r2SCAN+rVV10 shifted to the HSE06 gap gives CeLa$_{2}$Tl$_{3}$S$_{6}$ in C2/m a long-wavelength refractive index of 2.32, a high-frequency dielectric constant of 5.39, an index of refraction at 589 nm of 2.41, a long-wavelength birefringence of 0.002, a birefringence (λ = 589 nm) of 0.004 and a reciprocal dispersive power of 21.

r2SCAN+rVV10 shifted to the HSE06 gap gives PdTeBrCl in P-1 a long-wavelength refractive index of 3.15, a high-frequency dielectric constant of 9.92, an index of refraction at 589 nm of 4.34, a long-wavelength birefringence of 0.426, a birefringence (λ = 589 nm) of 0.943 and a direct absorption onset at α = 1 μm⁻¹ of 1.75 eV.

r2SCAN shifted to the HSE06 gap predicts that InZrTaO6 in P-31c has a long-wavelength refractive index of 2.08, a high-frequency dielectric constant of 4.33, an index of refraction at 589 nm of 2.13, a long-wavelength birefringence of 0.142, a birefringence (λ = 589 nm) of 0.151 and a reciprocal dispersive power of 33.

In the lab, MnF2 (P42/mnm) shows a refractive index of 1.4 (single crystal, at 6000 nm). In the lab, MnF2 (rutile, P42/mnm) shows an electronic permittivity of 2.25 (single crystal, along c, infrared reflectivity). r2SCAN+U shifted to the HSE06 gap predicts that manganese difluoride in Pa-3 has a long-wavelength refractive index of 1.54, a high-frequency dielectric constant of 2.36, an index of refraction at 589 nm of 1.55, a reciprocal dispersive power of 68, a direct absorption onset at α = 1 μm⁻¹ of 5.87 eV and a calculated offset of the absorption onset above the band gap of 1.20 eV.

r2SCAN shifted to the HSE06 gap predicts that PdLa$_{4}$O$_{7}$ in C2/m has a long-wavelength refractive index of 2.16, a high-frequency dielectric constant of 4.65, an index of refraction at 589 nm of 2.23, a long-wavelength birefringence of 0.179, a birefringence (λ = 589 nm) of 0.234 and a direct absorption onset at α = 1 μm⁻¹ of 2.57 eV.

r2SCAN shifted to the HSE06 gap gives Be$_{4}$OsHf in F-43m a long-wavelength refractive index of 5.10, a high-frequency dielectric constant of 26.0, an index of refraction at 589 nm of 4.60, a direct absorption onset at α = 1 μm⁻¹ of 0.51 eV, a calculated offset of the absorption onset above the band gap of 0.02 eV and a direct absorption onset at α = 10 μm⁻¹ of 0.69 eV.

r2SCAN+U shifted to the HSE06 gap predicts that Cr$_{3}$Sr$_{5}$F$_{19}$ in P1 has a long-wavelength refractive index of 1.51, a high-frequency dielectric constant of 2.29, an index of refraction at 589 nm of 1.52, a long-wavelength birefringence of 0.013, a birefringence (λ = 589 nm) of 0.013 and a reciprocal dispersive power of 80.

r2SCAN shifted to the HSE06 gap gives CeTe$_{2}$O$_{6}$ in P2$_{1}$/c a long-wavelength refractive index of 2.21, a high-frequency dielectric constant of 4.89, an index of refraction at 589 nm of 2.37, a long-wavelength birefringence of 0.073, a birefringence (λ = 589 nm) of 0.083 and a direct absorption onset at α = 1 μm⁻¹ of 2.81 eV.

r2SCAN shifted to the HSE06 gap predicts that TiPO$_{4}$F in C2/c has a long-wavelength refractive index of 1.88, a high-frequency dielectric constant of 3.52, an index of refraction at 589 nm of 1.93, a long-wavelength birefringence of 0.184, a birefringence (λ = 589 nm) of 0.216 and a reciprocal dispersive power of 21.

r2SCAN+rVV10 shifted to the HSE06 gap gives Fr$_{4}$BrCl$_{3}$ in Cmmm a long-wavelength refractive index of 1.63, a high-frequency dielectric constant of 2.65, an index of refraction at 589 nm of 1.65, a long-wavelength birefringence of 0.001, a birefringence (λ = 589 nm) of 0.001 and a reciprocal dispersive power of 43.

r2SCAN shifted to the HSE06 gap predicts that Cu$_{3}$AgO$_{2}$ in R-3m has a long-wavelength refractive index of 2.58, a high-frequency dielectric constant of 6.65, an index of refraction at 589 nm of 2.94, a long-wavelength birefringence of 0.227, a birefringence (λ = 589 nm) of 0.399 and a direct absorption onset at α = 1 μm⁻¹ of 1.97 eV.

r2SCAN shifted to the HSE06 gap predicts that PbNaKF$_{6}$ in P-31c has a long-wavelength refractive index of 1.42, a high-frequency dielectric constant of 2.03, an index of refraction at 589 nm of 1.44, a long-wavelength birefringence of 0.017, a birefringence (λ = 589 nm) of 0.018 and a reciprocal dispersive power of 48.